Task: estimate the r²SCAN+SOC result for Zr<sub>3</sub>Li in P6<sub>3</sub>/mmc, no. 194.
Answer: computed bandgap energy 0.00 eV

Q: What does HSE06 hybrid DFT give for RbSbTe<sub>2</sub> in R3m, no. 160?
A: The computed bandgap energy is 1.05 eV.

Task: estimate the MS0 result for Al<sub>4</sub>SrBaO<sub>8</sub> in P1, no. 1.
Answer: computed bandgap energy 4.83 eV

Task: estimate the r2SCAN meta-GGA result for lithium arsenide (Li<sub>3</sub>As) in Fm-3m, no. 225.
Answer: computed bandgap energy 1.73 eV

Q: What does HSEsol give for Ga4TeSeS2 in Cm (+1% biaxial strain in the (100) plane)?
A: The computed bandgap energy is 1.42 eV.

Task: estimate the DFT (PBEsol) result for ordered In<sub>0.5</sub>Al<sub>0.5</sub>N in R3m, no. 160 (+1.6% biaxial strain in the (10-10) plane).
Answer: computed bandgap energy 0.62 eV
Experimentally, In0.5Al0.5N (alloy, wurtzite, P63mc) has an optical gap of 2.56 eV (film, sputtered on sapphire, degenerate n-type 10^20-10^21 cm-3, Burstein-Moss shifted).

Task: estimate the evGW0@r²SCAN result for Na<sub>3</sub>H<sub>2</sub>F in I4/mmm, no. 139.
Answer: computed bandgap energy 7.42 eV

Q: What does HISS give for SnB2TiO6 in R-3 (+1.6% biaxial strain in the (11-20) plane)?
A: The computed bandgap energy is 3.78 eV.

Q: What does DFT (PBEsol) give for Ga<sub>2</sub>S<sub>2</sub>Te in Cc, no. 9 (-1.5% uniaxial strain along [100])?
A: The computed bandgap energy is 1.62 eV.

Task: estimate the HSE06 hybrid DFT result for In2AlGaP3As in Cm (+1% biaxial strain in the (010) plane).
Answer: computed bandgap energy 1.61 eV

Q: What does MS2 give for Au<sub>2</sub>CaSrP<sub>2</sub> in P-3m1, no. 164?
A: The computed bandgap energy is 0.00 eV.

Q: What does mBEEF give for Ac4N2TeSeI2 in Cm, monoclinic?
A: The computed bandgap energy is 1.53 eV.

Q: What does HISS give for In<sub>2</sub>CuAgSe<sub>4</sub> in I-4, no. 82 (+1.5% shear strain between [001] and [100])?
A: The computed bandgap energy is 1.33 eV.
Measurements on In2CuAgSe4 (alloy, I-42d) find a band gap of 1.14 eV (film, optical absorption).

Q: What does DFT (PBEsol) give for HfZn<sub>2</sub>O<sub>4</sub> in Pbam, no. 55?
A: The computed bandgap energy is 2.57 eV.

Task: estimate the HSE06 hybrid DFT result for Ti2MoIr in Fm-3m.
Answer: computed bandgap energy 0.00 eV

Q: What does DD-RSH-CAM+SOC give for beta-bismuth oxide?
A: The computed bandgap energy is 3.04 eV.
When it is measured, the band gap is 2.58 eV (β, indirect).

Q: What does BEEF-vdW give for H3SBr in R3m (+3% uniaxial strain along [1-100]) (remark: doubtful: it relaxed to a cell whose proportions differ from the given one's by over 8%)?
A: The computed bandgap energy is 4.41 eV.

Task: estimate the HISS result for ilmenite-type zinc metatitanate (+1.2% biaxial strain in the (0001) plane).
Answer: computed bandgap energy 5.50 eV
In the lab, unstrained ZnTiO3 (R-3) shows a band gap of 3.1 eV.

Task: estimate the PBEsol0 result for IrKTe<sub>2</sub> in P-3m1, no. 164.
Answer: computed bandgap energy 2.16 eV

Task: estimate the SG4 result for WTiS<sub>2</sub>Se<sub>2</sub> in P-3m1, no. 164 (at 6 GPa).
Answer: computed bandgap energy 0.00 eV

Task: estimate the GW (G₀W₀@HSE06) result for CdPbNa<sub>2</sub>Cl<sub>6</sub> in R3, no. 146.
Answer: computed bandgap energy 5.88 eV

Task: estimate the evGW0@r²SCAN result for BaSrSn2Se4 in P2/m.
Answer: computed bandgap energy 1.64 eV

Task: estimate the DFT (PBEsol) result for MnAgO<sub>2</sub> in P2/c, no. 13.
Answer: computed bandgap energy 0.00 eV
Measurements on MnAgO2 (C2/m) find a band gap of 1.43 eV (powder, indirect optical transition).

Q: What does HISS+SOC give for LiAg<sub>4</sub>I<sub>5</sub> in R-3m, no. 166 (on the lattice of Na4LiI5)?
A: The computed bandgap energy is 2.59 eV.

Q: What does optPBE-vdW give for CdSiBi<sub>2</sub> in I-42d, no. 122 (+2% uniaxial strain along [100])?
A: The computed bandgap energy is 0.00 eV.

Q: What does DFT (PBEsol) give for SnLaSiSb in Pmmm, no. 47?
A: The computed bandgap energy is 0.00 eV.

Task: estimate the r2SCAN meta-GGA result for Mo<sub>2</sub>HfTaP<sub>4</sub> in Amm2, no. 38.
Answer: computed bandgap energy 0.00 eV

Q: What does GW (G₀W₀@r²SCAN) give for Cd3HgMn2Te6 in P3m1 (on the lattice of Cd3HgZn2Te6)?
A: The computed bandgap energy is 1.18 eV.

Task: estimate the SCAN result for AlGaTi in P-6m2, no. 187.
Answer: computed bandgap energy 0.00 eV

Task: estimate the HSEsol result for PbAl<sub>2</sub>Br<sub>6</sub> in R3, no. 146.
Answer: computed bandgap energy 3.20 eV

Task: estimate the HSE06 hybrid DFT result for Ge3TiO8 in P2/m.
Answer: computed bandgap energy 3.08 eV

Q: What does LDA (VWN) give for Al<sub>4</sub>Mo in I4/m, no. 87?
A: The computed bandgap energy is 0.00 eV.